Cu2InAlO4 (C2/m) was studied in AM05, where its mean electron effective mass equals 0.52 electron masses.
Ag3CdNiSe4 (P-43m) (no spin) was studied in DFT-PBE, where its lattice constant a equals 6.104 Å, its density equals 5.918 g/cm³ and its mean distance to the nearest neighbour equals 2.560 Å.
ordered RuGe$_{0.75}$Si$_{0.25}$ (R3) was studied in PET-OMat-S (machine-learned potential), where its shear modulus (Hill average) equals 74.24 GPa, its Young's modulus (Hill average) equals 194.6 GPa, its elastic constant C11 equals 288.3 GPa, its elastic constant C12 equals 122.2 GPa, its elastic constant C13 equals 101.5 GPa and its elastic constant C33 equals 316.7 GPa.
Within PET-MAD-S 1.6 (machine-learned potential), ordered PbS$_{0.25}$Se$_{0.75}$ (Pmm2) (initial symmetry Pm) (remark: doubtful: it includes the strain energy of another functional's geometry) is found to have an energy relative to the Pmm2 structure of -0.03 meV/atom.
Within DFT-r2SCAN, ordered Ga$_{0.5}$Al$_{0.5}$N (P3m1) is found to have a mean electronic relative permittivity of 4.767, a long-wavelength refractive index (mean over directions) of 2.183 and a birefringence (extraordinary less ordinary index) of 0.032. Experimentally, Ga0.5Al0.5N (alloy, P63mc) has an electronic permittivity of 4.4 (film, in the basal plane, infrared ellipsometry).
Within B3LYP, the strontium titanium tin oxide Sr$_{2}$TiSnO$_{6}$ (I4/m) is found to have a theoretical smallest direct gap of 4.669 eV.
Within MACE-MPA-0 (machine-learned potential), bcc Cr is found to have a longitudinal speed of sound in a polycrystal of 7.231 km/s, a transverse speed of sound in a polycrystal of 4.314 km/s and an elastic Debye temperature of 625.1 K. In the lab, it shows a longitudinal speed of sound of 6.61 km/s (at 293 K), a transverse speed of sound of 4005 m/s (293 K) and a Debye temperature of 606 K (compiled low-temperature limit).
Within DFT-PBEsol, intermetallic TiTa (Cmmm) (uniaxial [100] strain of +1.5%) is found to have a lattice constant a of 3.282 Å, a lattice constant b of 4.559 Å, a lattice constant c of 4.560 Å, a density of 11.14 g/cm³, a mean distance to the nearest neighbour of 2.809 Å and a shortest distance from Ta to its first shell of neighbours of 2.809 Å.
Within DFT-PBEsol, the barium yttrium oxide Ba$_{3}$Y$_{2}$O$_{6}$ (I4/mmm) is found to have an elastic constant C33 of 138.4 GPa, an elastic constant C44 of 34.86 GPa, a Poisson's ratio (Hill average) of 0.326, a longitudinal speed of sound in a polycrystal of 4.962 km/s, a transverse speed of sound in a polycrystal of 2.521 km/s and an elastic Debye temperature of 319.8 K.
Within DFT-PBE, ordered Mg$_{0.25}$Cd$_{0.75}$ (P$\bar{6}$m2) is found to have a volume of 22.4 Å³ per atom. Experiment gives Mg0.25Cd0.75 (P63/mmc) a volume of 21.22 Å³/atom (diffraction).
Within DFT-PBE, intermetallic Ni$_{2}$Cu$_{2}$Al (I4/mmm) is found to have a density of states within about 0.2 eV of the Fermi level of 0.465 states/eV per atom.
Within DFT-HSE06, Ge3TiO8 (C2/m) (on the lattice of Ge3SiO8) is found to have a theoretical band gap of 3.90 eV.